Computed values

We ran HSE06 hybrid DFT on Tl3AsO4 (P63) and found that its theoretical least direct gap is 3.75 eV, its theoretical band gap with spin-orbit coupling is 3.47 eV, its density is 6.56 g/cm³ and its energy above competing phases is -108 meV/atom.

We ran HSE06 hybrid DFT on reidite (ZrSiO4) (I41/a) and found that its theoretical least direct gap is 6.08 eV and its theoretical band gap with spin-orbit coupling is 5.98 eV. In experiments on ZrSiO4 (body-centred tetragonal, I41/amd), the band gap is 6.5 eV (approximate experimental value).

When trigonal Sr5Nb4O15 (P-3c1, no. 165) is calculated with HSE06 hybrid DFT, the theoretical least direct gap is 4.50 eV, the theoretical band gap with spin-orbit coupling is 4.46 eV, the density is 5.48 g/cm³ and the energy above competing phases is -5 meV/atom. Experimentally, Sr5Nb4O15 (P-3c1) has a band gap of 4.04 eV (powder, diffuse reflectance onset) and an optical gap of 4.04 eV (at an unstated temperature, from the onset of diffuse reflectance, on a powder). Experimentally, Sr5Nb4O15 (phase not stated) has a density of 5.49 g/cm³ (from XRD lattice parameters).

When monoclinic CaGe4O9 (C2, no. 5) is calculated with HSE06 hybrid DFT, the theoretical least direct gap is 5.17 eV and the theoretical band gap with spin-orbit coupling is 5.17 eV.

When orthorhombic Sr5Sn2As6 (Pbam, no. 55) is calculated with HSE06 hybrid DFT, the theoretical least direct gap is 0.70 eV and the theoretical band gap with spin-orbit coupling is 0.64 eV.

We ran HSE06+D3 on Bi3ScS6 (R-3) and found that its theoretical least direct gap is 2.36 eV, its theoretical band gap with spin-orbit coupling is 1.81 eV, its density is 5.72 g/cm³ and its energy above competing phases is 82 meV/atom.

When orthorhombic RbGd2CuS4 (Cmcm, no. 63) is calculated with HSE06 hybrid DFT, the theoretical least direct gap is 2.09 eV.

We ran HSE06 hybrid DFT on Ba2MnTeO6 (Fm-3m) and found that its theoretical least direct gap is 2.55 eV, its density is 6.63 g/cm³ and its energy above competing phases is -42 meV/atom.